Computed values

According to PBE, 8H-zinc sulfide ((10-10) in-plane biaxial strain of -1%) has a unit-cell parameter c of 24.89 Å, a calculated density of 4.068 g/cc, a mean nearest-neighbour distance of 2.343 Å, a minimum distance from S to its nearest neighbors of 2.342 Å, a largest S–ligand distance in the first coordination shell of 2.353 Å and an out-of-plane strain ε_⊥ for the (10-10) orientation of 0.801 %. As measured, unstrained ZnS (8H, P63mc) has a = 3.82, c = 24.96 Å. As measured, unstrained ZnS (wurtzite, P63mc) has a density of 4088 kg/m³ (298 K).
According to r2SCAN, ordered In1.5Al0.5O3 (#146) ((11-20) in-plane biaxial strain of +1%) has a unit-cell parameter c of 14.22 Å, a calculated density of 6.635 g/cc, a mean nearest-neighbour distance of 1.998 Å, a minimum distance from In to its nearest neighbors of 2.107 Å, a largest In–ligand distance in the first coordination shell of 2.304 Å and an out-of-plane strain ε_⊥ for the (11-20) orientation of -0.813 %.
At the PBE level, LiPtF6 (R-3) shows a unit-cell parameter c of 13.68 Å, a calculated density of 4.959 g/cc and a mean nearest-neighbour distance of 1.938 Å. In experiments on it, a = 5.027, c = 13.656 Å (299 K, synchrotron powder XRD).
At the PBEsol level, calcium cyanamide (CaCN2) (#166) ((0001) in-plane biaxial strain of +1%) shows a unit-cell parameter c of 14.70 Å, a calculated density of 2.290 g/cc, a mean nearest-neighbour distance of 1.541 Å, a minimum distance from C to its nearest neighbors of 1.235 Å, a largest C–ligand distance in the first coordination shell of 1.235 Å and an out-of-plane strain ε_⊥ for the (0001) orientation of -0.539 %. In experiments on unstrained CaCN2 (R-3m), a = 3.701, c = 14.714 Å (diffraction) and the density is 2.29 g/cm³ (given as specific gravity).
According to PBEsol, LiAuTe (P63/mmc) (remark: doubtful) has a unit-cell parameter c of 7.391 Å.
At the PBE level, LuAl3O6 (#146) ([1-100] axis strained uniaxially by -1.6%) shows a unit-cell parameter c of 13.43 Å, a calculated density of 5.988 g/cc, a mean nearest-neighbour distance of 1.906 Å, a minimum distance from Al to its nearest neighbors of 1.853 Å, a largest Al–ligand distance in the first coordination shell of 2.034 Å and a mean transverse strain ε_trans of 0.495 %.
At the r2SCAN level, ZrSiO4 (I41/amd) (+0.5% biaxial strain in the (100) plane) shows a unit-cell parameter c of 6.026 Å, a calculated density of 4.595 g/cc, a mean nearest-neighbour distance of 1.712 Å, a minimum distance from O to its nearest neighbors of 1.628 Å, a largest O–ligand distance in the first coordination shell of 1.629 Å and an out-of-plane strain ε_⊥ for the (100) orientation of -0.261 %. In experiments on unstrained ZrSiO4 (zircon, I41/amd), a = 6.604, c = 6.006 Å (natural, annealed 1 h at 1100 C in borate flux, X-ray powder diffraction) and the density is 4.56 g/cm³.
At the r2SCAN level, HfRhGe (#189) ((10-10) in-plane biaxial strain of +3%) shows a unit-cell parameter c of 4.031 Å, a calculated density of 11.67 g/cc, a mean nearest-neighbour distance of 2.606 Å, a minimum distance from Hf to its nearest neighbors of 2.782 Å, a largest Hf–ligand distance in the first coordination shell of 3.472 Å and an out-of-plane strain ε_⊥ for the (10-10) orientation of -2.629 %. In experiments on unstrained HfRhGe (P-62m), a = 6.591, c = 3.882 Å (X-ray powder diffraction).
According to PBE, In3Ga2As5 (I-4m2) (-0.5% biaxial strain in the (100) plane) has a unit-cell parameter c of 29.98 Å, a calculated density of 5.272 g/cc, a mean nearest-neighbour distance of 2.585 Å, a minimum distance from Ga to its nearest neighbors of 2.520 Å, a largest Ga–ligand distance in the first coordination shell of 2.533 Å and an out-of-plane strain ε_⊥ for the (100) orientation of 0.327 %.
According to PBEsol, alpha-cristobalite SiO2 (P41212) (+2% biaxial strain in the (100) plane) has a unit-cell parameter c of 7.178 Å, a calculated density of 2.135 g/cc, a mean nearest-neighbour distance of 1.619 Å, a minimum distance from O to its nearest neighbors of 1.618 Å, a largest O–ligand distance in the first coordination shell of 1.620 Å and an out-of-plane strain ε_⊥ for the (100) orientation of 0.245 %. Measurements on unstrained SiO2 (P41212) find a = 4.972, c = 6.922 Å (single crystal, 295 K, single-crystal X-ray diffraction). Measurements on unstrained SiO2 (cristobalite, P41212) find a density of 2.3 g/cm³ (listed as specific gravity).
According to PBE, Si2GeSn (R3m) (+3% biaxial strain in the (10-10) plane) has a unit-cell parameter c of 20.95 Å, a calculated density of 3.973 g/cc, a mean nearest-neighbour distance of 2.507 Å, a minimum distance from Ge to its nearest neighbors of 2.472 Å, a largest Ge–ligand distance in the first coordination shell of 2.627 Å and an out-of-plane strain ε_⊥ for the (10-10) orientation of -1.765 %.
At the r2SCAN level, InGa2AsSb2 (#119) ([100] axis strained uniaxially by +1%) shows a unit-cell parameter c of 18.35 Å, a calculated density of 5.487 g/cc, a mean nearest-neighbour distance of 2.620 Å, a minimum distance from In to its nearest neighbors of 2.785 Å and a largest In–ligand distance in the first coordination shell of 2.789 Å.
According to PBE, ordered Cd0.5Hg0.5S (#160) ([11-20] axis strained uniaxially by +1%) has a unit-cell parameter c of 20.56 Å, a calculated density of 5.903 g/cc, a mean nearest-neighbour distance of 2.577 Å, a minimum distance from Cd to its nearest neighbors of 2.571 Å, a largest Cd–ligand distance in the first coordination shell of 2.575 Å and a mean transverse strain ε_trans of -0.353 %.
At the PBE level, Cu2GaAlTe4 (I-4) (-1.2% uniaxial strain along [100]) shows a unit-cell parameter c of 12.20 Å, a calculated density of 5.419 g/cc, a mean nearest-neighbour distance of 2.614 Å, a minimum distance from Cu to its nearest neighbors of 2.595 Å, a largest Cu–ligand distance in the first coordination shell of 2.596 Å and a mean transverse strain ε_trans of 0.429 %.
According to PBEsol, CeRhCd2In3 (#115) ((100) in-plane biaxial strain of +3%) has a unit-cell parameter c of 7.659 Å, a calculated density of 8.260 g/cc, a mean nearest-neighbour distance of 2.873 Å, a minimum distance from Rh to its nearest neighbors of 2.683 Å, a largest Rh–ligand distance in the first coordination shell of 2.819 Å and an out-of-plane strain ε_⊥ for the (100) orientation of -2.161 %.
According to PBEsol, BaAg2S2 (#164) ((10-10) in-plane biaxial strain of -3%) has a unit-cell parameter c of 6.933 Å, a calculated density of 6.223 g/cc, a mean nearest-neighbour distance of 2.677 Å, a minimum distance from S to its nearest neighbors of 2.582 Å, a largest S–ligand distance in the first coordination shell of 2.628 Å and an out-of-plane strain ε_⊥ for the (10-10) orientation of 2.689 %. In experiments on unstrained BaAg2S2 (P-3m1), a = 4.386, c = 7.194 Å (diffraction).